Calculated properties

## lead bismuth telluride PbBi2Te4 (I-4m2)
LDA results
atomic volume: 34.5 A^3/atom

## BaZrPI (R3m)
PBEsol results
remark: doubtful
average DOS within approximately ±0.2 eV of the Fermi level: 0.378 states/eV per atom

## hafnium oxide HfO2 (Pca21), -1.5% equibiaxial strain in (001)
CHGNet 0.3.0 (machine-learned potential) results
E_strain: 5.551 meV atom⁻¹
mean in-plane stress σ_∥ (positive = tensile): -5.623 GPa

## Cu3SbS4 (I-43m)
MACE-MPA-0 (machine-learned potential) results
remark: without LO-TO splitting
maximum zone-center phonon frequency (no LO-TO splitting): 373 cm⁻¹
experiment: Cu3SbS4 (I-42m): highest zone-centre phonon = 344 cm⁻¹ (film, Raman)

## CaMgSi (Pnma), +2.4% uniaxial strain along [001]
PBE results
E_strain: 2.821 meV atom⁻¹
axial stress under uniaxial loading (tensile positive): 1.659 GPa

## Ti2W5 intermetallic (Fmmm)
EAM (force field) results
remark: without LO-TO splitting
maximum zone-center phonon frequency (no LO-TO splitting): 279 cm⁻¹

## BaNi2Sb2O8 (R3)
PBEsol results
net magnetization: 0.00 μB/atom

## Zr2CoCuSn2 intermetallic (P3m1)
PET-OMat-S (machine-learned potential) results
formation energy: -0.45 eV per atom

## rhenium aluminum boride Re2AlB2 (Cmmm)
WC results
average DOS within approximately ±0.2 eV of the Fermi level: 0.306 states/eV per atom

## magnesium tin oxide MgSnO2 (Pm), pressure: 5 GPa
PBE+D3(BJ) results
maximum first-shell O–neighbour separation r_max: 2.291 angstrom
volumetric strain: -9.410 %

## CdZn9 intermetallic (Amm2)
PBEsol results
atomic volume: 14.8 A^3/atom

## Lu2Ge2O5 (P-3m1)
rVV10 results
atomic volume: 14.5 A^3/atom

## SnGe7S2Se6 (Pm), +1.6% equibiaxial strain in (001)
LDA results
calculated minimum vertical band gap: 0.819 eV

## MoW3 intermetallic (Fm-3m), -1% equibiaxial strain in (001)
optB88-vdW results
calculated energy band gap: 0.00 eV

## niobium vanadium oxide NbV3O8 (C2/m)
HSEsol results
net magnetization: 0.33 μB/atom

## Si4GeC3 (P-43m), ε_[111] = -1%, uniaxial
LDA results
remark: doubtful
average DOS within approximately ±0.2 eV of the Fermi level: 0.107 states/eV per atom